Computed values

PBEsol gives the (010) surface plane of NiPdCoFe3 (Amm2, no. 38) (7.4 Å thick) a work function of 4.64 eV. PBE gives the (110) surface plane of Ru3NbTa2 (P4/mmm, no. 123) (8.6 Å thick) a work function of 4.18 eV. r²SCAN predicts that a thin film exposing the (0001) face of ordered Hf0.25Ti0.75 (approximately 9 Å thick, with Al on the outermost Hf sites) (remark: doubtful) has a work function of 4.24 eV. LDA predicts that the (110) surface plane of VTiC2 (P4/mmm, no. 123) (16.8 Å thick) has a work function of 4.44 eV. vdW-DF-C09 predicts that a neutral W-on-Te antisite (site 3 of 6) in a sheet of WMo3Se2Te6 (24-atom cell) (remark: doubtful) has a work function of 4.77 eV. PBE gives the (110) surface plane of Cu3Ni (Pmmm, no. 47) (6.2 Å thick) a work function of 4.84 eV. LAK gives a neutral antimony vacancy (site 1 of 2) in a sheet of GeSb2Te4 (cell size N_atoms = 28) (remark: doubtful) a work function of 5.02 eV. PBE gives the (11-20) surface plane of WHfN2 (P-6m2, no. 187) (8.9 Å thick) a work function of 4.02 eV. PBEsol gives the (110) surface plane of body-centered cubic Nb (9.3 Å thick) a work function of 4.24 eV. When the (110) surface of Nb (Im-3m) is measured, the work function is 4.63 eV ((110) face). PBEsol predicts that the (010) surface plane of Pt2Mo-type Ni2V (Immm, no. 71) (7.1 Å thick) has a work function of 4.13 eV. r²SCAN gives the (010) surface plane of ordered Hf0.5Ti0.5N (C2/m, no. 12) (7.7 Å thick) a work function of 3.34 eV. PBEsol gives the (001) surface plane of Bi2Ca (Cmcm, no. 63) (4.5 Å thick) a work function of 3.75 eV. RPBE gives a (100) film of TiAl3 (about 10 Å thick, with Ag for the outermost Al) a work function of 3.90 eV. PBEsol gives the (10-10) surface plane of Ru2Co3Ir (P-3m1, no. 164) (6.8 Å thick) a work function of 4.78 eV. PBEsol gives the (10-10) surface plane of Ti3CN2 (P-3m1, no. 164) (5.2 Å thick) a work function of 3.52 eV. r²SCAN gives an isolated sheet of TiWTe2Se2 (remark: doubtful) a work function of 5.02 eV. LDA predicts that an isolated sheet of SnGeBi4Te8 (Cm, no. 8) (thickness of 2 layers) (remark: doubtful) has a work function of 5.34 eV. PBEsol predicts that the (0001) surface of In3Sr (P63/mmc) (7.5 Å film) has a work function of 3.10 eV. r²SCAN gives the (001) surface of ZrTa2C3 (Immm) (4.8 Å film) a work function of 4.26 eV. LDA gives the (010) surface plane of V2Hf2CN3 (C2/m, no. 12) (7.7 Å thick) a work function of 3.59 eV. PBE predicts that the (0001) surface of Mg3Au (P63/mmc) (8.6 Å film) has a work function of 3.20 eV. PBEsol predicts that a (0001) film of TaGe2 (about 11 Å thick, with Al for the outermost Ge) has a work function of 4.20 eV. rSCAN predicts that a thin film exposing the (100) face of Al3Nb (approximately 8 Å thick, with W on the outermost Al sites) has a work function of 5.01 eV. LDA predicts that the (10-10) surface of Pt2Al3 (P-3m1) (7.3 Å film) has a work function of 4.60 eV.